Calculated properties

We ran r2SCAN meta-GGA on Cu₄Cs₆O₉ (Cm, #8) and found that its density is 4.24 g/cm³, its energy above competing phases is 82 meV/atom and its cohesive energy is 3.47 eV/atom.

When Cd4GeS6 (Cc) is calculated with r²SCANh, the volume is 23.8 Å³/atom. In experiments on it, the volume is 23.06 Å³/atom (293 K, diffraction).

We ran r²SCAN+rVV10 on CsPbCl3 (P4/mbm) and found that its formation energy is -1.82 eV/atom.

We ran DFT (PBEsol) on PaBeGe (P63/mmc) and found that its formation energy is -0.43 eV/atom.

When Al₃NiZr₂ (R3̄m, #166) is calculated with r2SCAN meta-GGA, the formation energy is -0.63 eV/atom.

When RhLi₃O₃ (P3̄1c, #163) is calculated with r2SCAN meta-GGA, the volume is 8.9 Å³/atom.

We ran r2SCAN meta-GGA on praseodymium orthoniobate (C2/c, #15) and found that its formation energy is -3.38 eV/atom.

We ran DFT (PBE) on VCuK₂Se₄ (Fddd, #70) (non-spin-polarized) and found that its formation energy is -0.91 eV/atom.

We ran HSE06 hybrid DFT on Sr3CaSn2 (P42/mcm) and found that its calculated least direct gap is 0.86 eV.

When BaK₄P₂ (R3̄m, #166) is calculated with r²SCAN+rVV10, the formation energy is -0.52 eV/atom.

When MoCs₂O₂Cl₄ (Imm2, #44) is calculated with DFT (PBE), the volume is 31.0 Å³/atom.

When Li2Cr3O6 (C2/m) is calculated with r2SCAN meta-GGA, the formation energy is -2.33 eV/atom.

We ran r²SCAN+rVV10 on NH₄CoF₃ (I4/mcm, #140) and found that its calculated least direct gap is 1.78 eV.

We ran r2SCAN meta-GGA on CuMn(OH)2F2 (Cc) and found that its magnetic moment is 0.00 μB/atom.

When Ga₃NaTe₅ (P1, #1) is calculated with HSEsol, the calculated band gap is 1.85 eV.

When CrTi2O5 (Cmcm) is calculated with r²SCAN+U, the density is 4.15 g/cm³ and the energy above competing phases is 43 meV/atom.

When K₂SiAs₂ (Ibam, #72) is calculated with HSE06 hybrid DFT, the magnetic moment is 0.00 μB/atom.

We ran r²SCAN+rVV10 on PbTlF₃ (R3c, #161) and found that its formation energy is -2.27 eV/atom.

We ran r2SCAN meta-GGA on Heusler SnPd₂Lu and found that its formation energy is -0.89 eV/atom.

We ran r2SCAN meta-GGA on BAsS₃ (P2₁3, #198) and found that its volume is 30.7 Å³/atom.

When Rb2PtS2 (Immm) is calculated with DD-r²SCANH with spin-orbit coupling, the excess of the least direct gap over the band gap by DD-r2SCANH is 0.62 eV.

When Cs2TlGaF6 (Fm-3m) is calculated with HSE06 hybrid DFT, the calculated least direct gap is 6.61 eV.

When Sn₄Ni₅Sc₄ (P4̄3m, #215) is calculated with DFT (PBE), the formation energy is -0.60 eV/atom.

We ran DFT (PBE) on calcium hafnium oxide (R3̄, #148) and found that its calculated least direct gap is 5.08 eV.

We ran r2SCAN meta-GGA on Ti₂YLaO₆ (P2₁/m, #11) and found that its largest atomic moment is 0.61 μB, its magnetisation is 0.00 T and its lead of parallel spins over the best other order is -1 meV per magnetic atom.

When stannite Cu2MnSnS4 (I-42m) is calculated with r2SCAN meta-GGA, the formation energy is -0.60 eV/atom.

We ran r²SCAN+U fit to orders on FeLiF₄ (I4₁md, #109) (transition: Néel) and found that its Curie-Weiss temperature by the fit to orders is -187 K, its magnon bandwidth by the fit to orders is 17 meV and its magnon speed by the fit to orders is 5.8 km/s.

We ran r²SCAN+U on MnCs₃O₄ (P2₁/m, #11) and found that its formation energy is -1.79 eV/atom.

We ran r²SCAN+rVV10 on mercury(II) sulfide (Pnma, #62) and found that its static dielectric constant is 23.3. Experiment gives HgS (cinnabar, P3121) a static permittivity of 20 (at 1 MHz).

We ran r²SCAN+rVV10 on ZrOsSe (F-43m) and found that its bulk modulus is 163 GPa.

When Mn₂NiLi₃F₁₂ (I4₁md, #109) is calculated with HSE06 hybrid DFT, the calculated band gap is 2.74 eV.

We ran r²SCAN+U fit to orders on Fe₄BaRaO₈ (P312, #149) (transition: Néel) and found that its Curie-Weiss temperature by the fit to orders is -1441 K, its magnon bandwidth by the fit to orders is 142 meV and its magnon speed by the fit to orders is 45.9 km/s.